Simulation summary

cubic AuSr2P (Fm-3m) by SOGGA -> formation energy -0.8 eV/atom
YRu2P2 (I4/mmm) by DFT (PBEsol) -> density of states within about 0.2 eV of the Fermi level 0.376 states/eV per atom
γ-GeTe (Pnma), ε_biax = +1% in the (001) plane by r²SCAN+rVV10 -> volume 27 Å³/atom [experiment: unstrained GeTe (Fm-3m): volume = 26.81 Å³/atom (diffraction)]
tetragonal AlB2N2P (I-4m2), uniaxial [110] strain of +3% by DFT (PBEsol) (remark: without LO-TO splitting) -> highest zone-center phonon 920 cm-1
tetragonal RuW2Ta3 (P4/mmm) by SevenNet-l3i5 (machine-learned potential) -> formation energy -0.2 eV/atom
LuAlTa2O8 (Imm2), on the lattice of ScAlTa2O8 by DFT (r2SCAN) -> mean distance to the nearest neighbour 1.943 Å, mean distance from the Lu site to its 6 nearest neighbours 2.128 Å
cubic ZrAg3KSe4 (P-43m) by PET-OMat-S (machine-learned potential) -> lowest optical phonon at the zone centre (negative if imaginary) 38.40 cm⁻¹
monoclinic PtNb (P2/m) by PET-OMat-S (machine-learned potential) -> volume 17 Å³/atom
rhombohedral ScYN2 (R3m) by DFT (r2SCAN) -> electron effective mass 0.22 m_e
orthorhombic Cd2Hg2SnS5 (Imm2) by r²SCAN-L -> volume 28 Å³/atom
cubic VAu3Te4 (P-43m) by rev-vdW-DF2 -> formation energy -0.1 eV/atom
rhombohedral Pb5STe4 (R-3m) by DFT (PBEsol) -> lowest optical phonon at the zone centre (negative if imaginary) 30.49 cm⁻¹, mean lattice thermal conductivity at 300 K 1.312 W/(m K), lattice thermal conductivity across the c axis at 300 K 1.254 W/(m K), lattice thermal conductivity along the c axis at 300 K 1.430 W/(m K), mean lattice thermal conductivity at 300 K with a single isotope of each element 1.315 W/(m K)
hexagonal NaRb2P (P6_3/mmc) by HLE17 -> hole mass (harmonic mean over directions) 1.287 m_e
trigonal Co2Al3 (P-3m1) by hybrid DFT (HSE06) -> volume 13 Å³/atom
monoclinic In2ScGaN4 (Cm), ε_biax = -2% in the (100) plane by hybrid DFT (HSE06) (remark: without LO-TO splitting) -> highest zone-center phonon 660 cm-1
rhombohedral Zn5S2Te3 (R3m) by hybrid DFT (HSE06) -> calculated band gap 1.3 eV